Calculated properties

Compound; Symmetry; System; Theory; Remark; Result; observed
BiCuSeO (100); P4/nmm; 7.9 Å thick film; PBEsol+D3; -; computed smallest direct gap 0.436 eV; -
BiAsS2I2; Pmc2_1; -; PBE+D3(BJ); -; formation energy -0.48 eV/atom; -
WP; P-6m2; (11-20) surface, 8.0 Å film; PW91; doubtful: it includes the strain energy of another functional's geometry; surface energy 2.31 J/m2; -
CaCdBr4; C2/m; sheet, 1 layer; PBE+D3(BJ); -; electron affinity 3.98 eV; -
RbNaClI (110); P4mm; 12.9 Å thick film; SCAN; -; electron affinity 1.54 eV; -
orthorhombic SrNbO3; -; -; PBEsol; -; "density 5.885 g/cm³; mean distance to the nearest neighbour 2.141 Å; lattice constant a 5.667 Å; lattice constant b 8.027 Å; lattice constant c 5.671 Å; mean distance from Nb to its 6 nearest neighbours 2.017 Å"; a = 5.689 Å (orthorhombic perovskite, powder, a, setting, diffraction, on the paper's own axes)
MnSe2 (manganese diselenide); Pa-3; (001) facet, 8.7 Å thick film; r2SCAN; not the ground state; work function 4.79 eV; -
rock salt tantalum monocarbide (001); Fm-3m; 13.4 Å thick film; RPBE; -; surface energy 1.30 J/m2; TaC (phase not stated): mean surface energy = 1.29 J/m² (1373 K)
Janus PtSSe; -; two-dimensional crystal, 2 monolayers; PBEsol; doubtful; ionization energy 5.67 eV; -
AgAl4 (10-11); R-3m; 7.5 Å thick film; EAM (force field); -; surface energy 1.06 J/m2; -
c-silicon (110); -; film thickness: 13.6 Å, termination: H; PBEsol; -; electron affinity 3.81 eV; -
AlPO4 (aluminium phosphate); P2_1; -; MACE-MPA-0 (machine-learned potential); -; volume 16.4 Å³/atom; AlPO4 (P3121): volume = 12.89 Å³/atom (diffraction)
A15 Mo3Pt; -; -; PET-OMat-S (machine-learned potential); -; volume 15.7 Å³/atom; volume = 15.50 Å³/atom (diffraction)
FeCoPd2 (110); Pmmm; 4.4 Å thick film; PBE; -; surface energy 1.55 J/m2; -
CaMg14Mn; Amm2; neutral C interstitial, 32-atom cell; LDA; -; "density of states within about 0.4 eV of the Fermi level 0.511 states/eV per atom; spin polarisation near the Fermi level -13.68 %; largest spin moment on one atom 3.849 μB"; -
CaPbF4; P21/m; -; PET-MAD-S 1.6 (machine-learned potential); without LO-TO splitting; highest zone-center phonon frequency 373 cm-1; -
CrSi2-type tantalum digermanide (0001); -; 6.7 Å thick film; BLYP; -; computed band gap 0.00 eV; bulk TaGe2 (C40, P6222): band gap = 0 eV (a metal, no gap)
InMo; Pm-3m; -; PBEsol; -; volume 17.3 Å³/atom; -
In4SiGe3O14; R-3m; -; r2SCAN0; doubtful: it includes the strain energy of another functional's geometry; energy of mixing from In2Ge2O7 and In2Si2O7 in the Fd-3m structure -0.978 meV/atom; -
WMoC; P3m1; (11-20) surface, 7.6 Å film; vdW-DF; doubtful: it includes the strain energy of another functional's geometry; surface energy 3.01 J/m2; -
MgCo6Si2Ge4; P-6m2; -; PBEsol; -; formation energy -0.39 eV/atom; -
modified-fluorite ruthenium(IV) oxide (110); -; 3.4 Å thick film; AM05; -; work function 5.03 eV; RuO2 (tetragonal, P42/mnm): work function = 5.2 eV
ordered Sn0.25Si0.75C; P-43m; B_C center, 1/16 substitution; TPSS; -; "net spin moment of the cell 1.021 μB; largest spin moment on one atom 0.202 μB"; -
Li6Sb2Se5S; P1; -; PET-OMat-S (machine-learned potential); -; bulk modulus 22 GPa; -